## IrCaCsH6 (F-43m)
PBEsol results
heat of formation: -0.42 eV atom⁻¹

## MoV2NbB4 (Amm2)
r²SCAN+D3(BJ) results
cell volume per atom: 9.8 Å³ per atom

## NbSrNO2 (I4cm), -0.5% uniaxial strain along [110]
r2SCAN results
lowest zone-center optical phonon frequency (negative if imaginary): 74.15 cm-1

## W4TiTa3 (P4/mmm)
PBEsol results
compression modulus: 245 GPa

## Hf2Ti3Rh (R-3m)
PBEsol results
compression modulus: 142 GPa

## IrLiRb2I6 (P-3m1)
LDA results
remark: doubtful: it includes the strain energy of another functional's geometry
heat of formation: -1.17 eV atom⁻¹

## Ag2Cs4PAs (Amm2)
r2SCAN results
remark: doubtful
CBM effective mass: 0.40 m0

## Al4V3 (Immm)
HSE06 results
lowest zone-center optical phonon frequency (negative if imaginary): -113.4 cm-1

## SnHfO4 (Cmmm), +0.5% biaxial strain in the (001) plane
r2SCAN results
computed smallest valence-to-conduction band gap at the same k-point: 3.009 eV

## Al2GaB2N5 (Imm2)
HSE06 results
computed smallest valence-to-conduction band gap at the same k-point: 4.264 eV

## wurtzite InN (P63mc), -3% biaxial strain in the (10-10) plane
PET-OMAD-S (machine-learned potential) results
cell volume per atom: 15.0 Å³ per atom
expt.: unstrained InN (P63mc): volume 15.39 Å³/atom (diffraction)

## KBC (P63/mmc)
r2SCAN results
CBM effective mass: 0.30 m0